[GGA-PBEsol] Al2In2AuCo(11-20) surface [R-3m], thickness t = 8.4 Å: work function = 4.32 eV
[rev-vdW-DF2] MoWNbS6 [Cm], 2D sheet, 1 layer thick: work function = 5.92 eV
[LDA] Ru (ruthenium), slab model of the (001) surface, approx. thickness 10 Å, Mo instead of the outermost Ru: work function = 4.99 eV
[GGA-PBEsol] GeNiSi, slab model of the (110) surface, approx. thickness 8 Å, Fe instead of the outermost Si: work function = 4.61 eV
[GGA-PBEsol] β-antimony tetroxide(001) surface [C2/c], thickness t = 9.1 Å: work function = 5.37 eV
[rev-vdW-DF2] graphite (C) [P63/mmc], sheet, 2 layers (remark: doubtful): work function = 4.45 eV [measured: C (graphene, P63/mmc): work function 4.6 eV (monolayer)]
[GGA-PBEsol] Bi2Sb2S3Te3, substitutional chlorine on the sulfur site (next to 3 Sb) in a sheet, substitution level 1/6: work function = 4.49 eV
[GGA-PBEsol] Heusler SnMnNi2(110) surface, thickness t = 6.3 Å: work function = 4.60 eV
[GGA-PBE] WTaGe2Si2, slab model of the (100) surface, ≈8-Å-thick layer, indices in the ordered crystal's lattice basis: work function = 4.33 eV
[GGA-PBE] HgSbTe2 [P-6m2], (11-20) surface, 5.2 Å film: work function = 4.26 eV
[LDA] Ti2PtZn [P4mm], (110) surface, 9.1 Å film: work function = 4.61 eV
[GGA-PBE] NbTa2C3(001) surface [Immm], thickness t = 9.4 Å: work function = 4.10 eV
[GGA-PBEsol] SnAgAu2(11-20) surface [P-6m2], thickness t = 6.3 Å: work function = 4.55 eV
[GGA-PBE] CoAs2 (cobalt diarsenide) [P2_1/c], (001) surface plane, thickness t = 5.3 Å: work function = 4.31 eV
[r2SCAN+D3(BJ)] Ag3O4 [P21/c], (010) surface, 13.8 Å film: work function = 6.22 eV
[GGA-PBEsol] Nb3TaN4(100) surface [Imm2], thickness t = 5.9 Å: work function = 3.94 eV